Mg₆HgSn [P4/mmm], neutral Hg-on-Sn antisite (Hg(Sn)), supercell size: 32 atoms, reference: pure elements / DFT-PBE (remark: doubtful) / formation energy E_f: -0.01 eV
HfRh3 [Pm-3m], neutral Rh vacancy, 32-atom cell, Rh-rich / PET-MAD-S 1.6 (machine-learned potential) / formation energy E_f: 2.31 eV
LaBC [I4mm] / r2SCAN+SOC / computed energy gap: 0.00 eV
TiMoC [I-4m2] / DFT-PBEsol / D(E) averaged from about 0.2 eV below to about 0.2 eV above E_F: 0.593 states/eV per atom
ZrO₂ (100) [Pca2₁], 7.9 Å thick / DFT-PBEsol / average nearest-neighbor distance ⟨d_NN⟩: 2.018 Å / distance between the top and bottom atomic planes of the slab: 7.162 Å / smallest interatomic separation: 2.013 Å
GeAsSe [Pnna], 2D sheet, 3-layer slab / revPBE+D3(BJ) / valence band maximum below the vacuum level: 5.43 eV
GeSc2Se2Te2 [Imm2], (100) surface, 5.6 Å film / DFT (LDA) / surface formation energy: 0.30 J m-2
InTe [R3m], sheet, 1 layer / PBEsol+D3(BJ) / computed smallest valence-to-conduction band gap at the same k-point: 1.613 eV; vs experiment: InTe (P63/mmc): band gap 2.1 eV (film, 1 layer, scanning tunnelling spectroscopy)
Sn2SSe [Pmn21], (100) surface, 6.2 Å film / DFT-PBEsol / average nearest-neighbor distance ⟨d_NN⟩: 2.558 Å / distance between the top and bottom atomic planes of the slab: 3.946 Å / smallest interatomic separation: 2.415 Å
ordered Sc₀.₄In₀.₂Al₀.₄N [R3m], neutral missing In atom (V(In)), 40-atom simulation cell / PBE0 (remark: doubtful: the moment doesn't fit the electron count, so bands are partly filled on this k-mesh) / computed largest eigenvalue gap in the neighborhood of the Fermi level: 1.974 eV / computed energy gap between occupied and unoccupied states: 0.000 eV / net magnetic moment of the simulation cell (spin only): 1.75 μB / largest local magnetic moment (spin contribution): 0.308 μB
pyrite-type NiAs₂ [Pa-3] / DFT-PBE / a-axis lattice constant: 5.804 Å; vs experiment: a = 5.77 Å (diffraction)
YFePt₄ [P-6m2] / SevenNet-0 (machine-learned potential) / bulk modulus K: 162 GPa